First-principles data

crystal & symmetry & case & method & remark & net magnetic moment [μB per atom] & lab value \\
\hline
monoclinic SnVS4 & P2/m & - & rVV10 & - & 0.12 & - \\
monoclinic TaMn2S6 & C2/m & - & r2SCAN+rVV10 & - & 0.58 & - \\
MgLa2FeSe6 & R-3 & - & DFT-PBEsol & - & 0.15 & - \\
cubic CrPb4 & Im-3m & - & LAK & not the ground state & 0.68 & - \\
hexagonal Ti2Zn & P6_3/mmc & lattice fixed to that of Ti2Al & DFT (r2SCAN) & doubtful: the cells may be in different spin or electronic states, so their differences needn't come from the stated change & 0.68 & - \\
Mn2AlB2 MAB phase & Cmmm & under biaxial strain of +1% in the (001) plane & HSEsol & doubtful: the run may have ended in a false, metastable or unconverged electronic or spin state & 0.20 & - \\
cubic GdPd2In & Fm-3m & under biaxial strain of +1% in the (001) plane & optB88-vdW+U & - & 1.81 & - \\
cubic ordered Ba0.5Sr0.5FeO3 & Fm-3m & - & PBEsol+SOC & - & 0.69 & - \\
rhombohedral MnCo4Ga3 & R-3m & - & r2SCAN+rVV10 & - & 0.72 & - \\
rhombohedral Fe3Mo3Ge2 & R32 & - & DFT (LDA) & - & 0.38 & - \\
rhombohedral Ir4Co & R-3m & - & hybrid DFT (HSE06) & - & 0.43 & - \\
rhombohedral Mg2Co3Ga & R-3m & under biaxial strain of +1% in the (0001) plane & DFT-PBEsol & - & 0.59 & - \\
Heusler FeCo2Ga & - & - & HSE03 & - & 1.50 & saturation moment per atom 1.292 μB \\
ZrVNi2Ge4 & P4mm & - & DFT (r2SCAN) & - & 0.22 & - \\
cubic LiCo2Si & Fm-3m & lattice fixed to that of MnCo2Si & DFT (r2SCAN) & - & 0.00 & - \\
rhombohedral SrNi4O8 & R-3m & - & rMS-RPBEl & - & 0.15 & - \\
tetragonal CrCoPt2 & P4/mmm & - & r2SCAN+SOC & - & 1.32 & - \\
L12 CrPd3 & Pm-3m & uniaxially strained by -1% along [001] & DFT-PBEsol & - & 0.00 & - \\
GdSnC & P4/nmm & on the lattice of GdSnO & hybrid DFT (HSE06) & - & 2.33 & - \\
orthorhombic MnPd2PtO6 & Cmmm & under biaxial strain of -0.75% in the (001) plane & PBEsol+SOC & - & 0.44 & - \\
orthorhombic Mn2SnS4 & Cmmm & +0.75% shear, axes [010] and [100] & DFT (LDA) & - & 0.00 & - \\
Na4IrO4 & C2/m & - & DFT-PBEsol & - & 0.33 & - \\
tetragonal FeRh2In & P4/mmm & - & DFT (LDA) & - & 1.04 & - \\
rhombohedral PtNi & R-3m & under biaxial strain of +0.5% in the (11-20) plane & LDA+SOC & - & 0.44 & unstrained PtNi (disordered, Fm-3m): saturation moment per atom 0.25 μB (disordered, vibrating sample magnetometer) \\